Calculated properties

ordered PbS1.5Se0.25Te0.25 (space group No. 160); PET-OMat-S (machine-learned potential); min. optical phonon freq. at Γ (imag. as negative) 20.70 cm-1
RhAl2In (space group No. 119); DFT-LDA; mean atomic volume 15.6 Å³/atom
Ga2Se2Te (space group No. 166); r2SCAN+rVV10; mean atomic volume 23.6 Å³/atom [experiment: Ga2Se2Te (I41md): volume 28.26 Å³/atom (diffraction)]
In2SrCl2Br2 (space group No. 12); rVV10; mean atomic volume 33.3 Å³/atom
MgTlAsCl6 (space group No. 149); DFT-LDA; calculated minimum vertical band gap 3.008 eV
Ag4SnSb (space group No. 123), biaxial ε_∥ = +1%, (110) plane; DFT (PBEsol); mean atomic volume 19.7 Å³/atom
CaAl2O4 (space group No. 11); r2SCAN+rVV10; mean atomic volume 10.3 Å³/atom [experiment: CaAl2O4 (P21/c): volume 12.76 Å³/atom (diffraction)]
Al2O3 (space group No. 160); r2SCAN meta-GGA; min. optical phonon freq. at Γ (imag. as negative) 234.9 cm-1; mean κ_lat (T = 300 K) 19.70 W/mK; lattice thermal conductivity perpendicular to the c axis at 300 K 19.64 W/mK; c-axis lattice thermal conductivity at 300 K 19.82 W/mK; mean κ_lat of the monoisotopic crystal at T = 300 K 19.72 W/mK [experiment: Al2O3 (corundum, R-3c): thermal conductivity 0.3 W/(cm K), or 30 W/(m K) (in the basal plane, 298 K), thermal conductivity 38.9 W/(m K) (along c, 298 K); Al2O3 (hexagonal, R-3c): thermal conductivity 30 W/(m K)]
SrRuSn3 (space group No. 107); LAK; E_form -0.27 eV atom⁻¹
rock-salt CrC, biaxial ε_∥ = -1.6%, (110) plane; revTPSS; N(E) within ~0.2 eV of E_F 0.814 states/eV per atom; average v_F 2.568 10⁵ m/s; spin polarization P close to the Fermi level 57.83 %; largest local magnetic moment (spin contribution) 1.735 μ_B
ordered CdS0.25Te0.75 (space group No. 160); Stillinger-Weber (force field); min. optical phonon freq. at Γ (imag. as negative) 38.81 cm-1
Ti5Cu (space group No. 65); DFT (PBEsol); mean atomic volume 15.8 Å³/atom